[PBEsol] Ga2BN2P [Imm2]: volume = 12 Å3/atom
[GFN1-xTB (tight binding)] GaAl2As3 [Imm2, orthorhombic], P = 1 GPa: volume = 22 Å3/atom
[SevenNet-l3i5 (machine-learned potential)] calcium tungstate [I41/a, tetragonal]: volume = 14 Å3/atom; vs observed: volume 13.02 Å³/atom (298 K, diffraction)
[PBEsol] MnGaSi [I4/mmm]: volume = 13 Å3/atom
[PET-MAD-S 1.6 (machine-learned potential)] Ga2B5N6P [R3m, rhombohedral]: volume = 8 Å3/atom
[HSE06] Ca2PtO4 [Cmmm, orthorhombic]: volume = 14 Å3/atom
[MS-B86bl] Ti6MoWCo4 [I4/mmm]: volume = 14 Å3/atom
[HSE06] Cu2TeS [Cmc21]: volume = 21 Å3/atom
[PBEsol] ScInAlN3 [P3m1, trigonal], ε_[1-100] = -2.25%, uniaxial: volume = 11 Å3/atom
[PET-OMat-S+D3(BJ) (machine-learned potential)] C2H6Zn [P21/c]: volume = 10 Å3/atom
[optPBE-vdW] ordered Mg0.5Zn0.5ZrBi [Imma, orthorhombic]: volume = 24 Å3/atom
[PBEsol] Sr2OsO6 [P-3]: volume = 12 Å3/atom
[vdW-DF-C09] Ir2CuAl4 [R-3m, rhombohedral]: volume = 15 Å3/atom
[LDA] Li2TlAsI6 [R-3, rhombohedral]: volume = 34 Å3/atom
[r2SCAN] In4Ga3P7 [R3m, rhombohedral]: volume = 23 Å3/atom
[PBEsol] ordered CsAuSe0.5Te0.25S0.25 [Imm2, orthorhombic]: volume = 36 Å3/atom